Computed values

Task: estimate the r2SCAN, against HSE06's band edges result for germanium at the arsenic position in orthorhombic MgAlAsTe (Pca2<sub>1</sub>).
Answer: defect donor level below the conduction band edge 2.42 eV, ionisation energy of the Ge acceptor (E<sub>A</sub> − E<sub>VBM</sub>) 1.02 eV and deepest defect level measured from the nearest band edge 1.02 eV

Q: What does r2SCAN+rVV10 give for monoclinic (COS)(CO<sub>2</sub>)<sub>5</sub> (P2<sub>1</sub>)?
A: The total magnetic moment per atom is 0.00 μB/atom.

Q: What does r2SCAN give for a dilute Cu solute in TaNb2N3 (P63/mmc)?
A: The solution enthalpy ΔH<sub>sol</sub> of copper is 2.19 eV, the solution energy of Cu referenced to its chemical potential at saturation is 2.19 eV, the Cu impurity relaxation volume Ω<sub>rel</sub> is -2.0 Å^3 and the change in heat of solution ΔH<sub>sol</sub> on going from the elemental reference to saturation is 0.00 eV.

Task: estimate the r2SCAN result for trigonal Ga<sub>2</sub>Ti<sub>4</sub>N<sub>3</sub> (P-3m1).
Answer: formation energy from the elements -1.42 eV per atom

Q: What does r2SCAN give for trigonal Li<sub>2</sub>Sr<sub>3</sub>GeSe<sub>2</sub> (P-3m1)?
A: The D<sub>calc</sub> is 3.98 g cm⁻³, the energy relative to competing phases is 32 meV atom⁻¹ and the E<sub>coh</sub> is 3.59 eV per atom.

Task: estimate the r2SCAN result for Li2LaPt3 (P6/mmm).
Answer: formation energy from the elements -0.88 eV per atom

Q: What does r2SCAN give for a neutral selenium vacancy in cubic LaPd<sub>3</sub>Se<sub>4</sub> (Pm-3n) (Se-rich)?
A: The ΔE<sub>f</sub> is 2.61 eV.

Task: estimate the r2SCAN result for orthorhombic LiCaP (Pnma).
Answer: calculated smallest direct band-gap energy E<sub>g</sub>,dir 1.66 eV

Task: estimate the r2SCAN result for the (001) surface plane of tetragonal Ta<sub>5</sub>Zn (P4/mmm).
Answer: r2SCAN molecular adsorption energy of H<sub>2</sub>O -0.81 eV

Task: estimate the r2SCAN+U result for triclinic Mg<sub>4</sub>Fe<sub>8</sub>SiO<sub>4</sub>(SO<sub>4</sub>)<sub>7</sub>F<sub>8</sub> (P1).
Answer: formation energy from the elements -2.09 eV per atom

Q: What does r2SCAN give for orthorhombic tricopper silicide (Cu<sub>3</sub>Si) (Pmmn)?
A: The bulk modulus is 164 GPa.

Q: What does r2SCAN+U+rVV10 give for LiCuO2 (P21/m)?
A: The formation energy from the elements is -1.21 eV per atom.

Task: estimate the r2SCAN result for rhombohedral Fe<sub>3</sub>Sn (R-3m).
Answer: maximum magnetic moment on an individual atom 2.84 μB, magnetic polarization J 1.65 T, abs(P(E<sub>F</sub>)) 21 % and energy of the lowest non-ferromagnetic order relative to the ferromagnetic state 88 meV per magnetic atom
Measurements on Fe3Sn (P63/mmc) find an ordered moment of 2.27 μB (single crystal, for Fe, 2 K, SQUID saturation magnetisation per Fe) and a saturation magnetisation of 1.48 T (300 K).

Q: What does the study of a defect (r2SCAN, against HSE06's band edges) give for sodium at the strontium position in triclinic Sr<sub>10</sub>PbBi<sub>4</sub>HfO<sub>24</sub> (P-1)?
A: The formation energy of the dopant with the Fermi level at midgap is 1.65 eV.

Task: estimate the r2SCAN+rVV10 result for the (20-21) surface plane of trigonal InRh<sub>12</sub>Sb<sub>10</sub>Se<sub>13</sub> (P3).
Answer: surface energy γ 1.37 J/m²

Task: estimate the r2SCAN result for triclinic Na<sub>3</sub>Ge<sub>3</sub>TaSi<sub>2</sub>O<sub>14</sub> (P1).
Answer: modulus of elasticity in shear 48 GPa and tensile modulus 122 GPa